GGA-PBEsol predicts that KLaSnRuO6 (space group F-43m) has a density of states within about 0.2 eV of the Fermi level of 0.412 states/eV per atom, a spin polarisation near the Fermi level of -91.44 % and a largest spin moment on one atom of 1.340 μB.

GGA-PBEsol predicts that an atomically thin sheet of SnSe2 has a formation energy of -0.33 eV/atom.

PET-OMat-S+D3(BJ) (machine-learned potential) gives SnO2 (space group P42/nmc) (remark: without LO-TO splitting) a highest zone-center phonon of 699 cm-1. Measurements on SnO2 (P42/mnm) find a highest zone-centre phonon of 781 cm⁻¹ (Raman).

PBE+D3(BJ) predicts that BiVS4 (space group P-6m2) has a volume of 20.1 Å³/atom.

GGA-PBE predicts that NbV2MoS6 (space group R3) (+1% biaxial strain in the (0001) plane) has a density of states within about 0.2 eV of the Fermi level of 0.614 states/eV per atom, a spin polarisation near the Fermi level of 18.70 % and a largest spin moment on one atom of 0.869 μB.

r²SCAN predicts that Hf3NbO8 (space group P-4m2) (remark: doubtful: it includes the strain energy of another functional's geometry) has a formation energy of -3.55 eV/atom.

HSE06+D3(BJ)-ATM gives Cd4S3Se (space group Pm) a calculated band gap of 1.83 eV.

r²SCAN predicts that NbZr2CN2 (space group I4mm) has a calculated band gap of 0.00 eV.

GGA-PBEsol gives In2GaN3 (space group Cm) a density of 6.727 g/cm³, a mean distance to the nearest neighbour of 2.026 Å, a lattice constant a of 5.900 Å, a lattice constant b of 10.23 Å, a lattice constant c of 5.916 Å and a β of the conventional cell of 109.3 °.

HSE06@PBE predicts that Ca2SbF (space group R-3m) has a calculated band gap of 1.43 eV.

GGA-PBE gives ordered HgS0.8Se0.2 (space group R3m) a density of 7.239 g/cm³, a mean distance to the nearest neighbour of 2.607 Å, a lattice constant a of 4.279 Å, a lattice constant c of 52.51 Å and a mean distance from the Hg site to its 4 nearest neighbours of 2.623 Å.

CHGNet 0.3.0 (machine-learned potential) gives Pb2GaTaN4 (space group P4mm) (remark: doubtful: it relaxed to a cell whose proportions differ from the given one's by over 8%) a volume of 15.8 Å³/atom.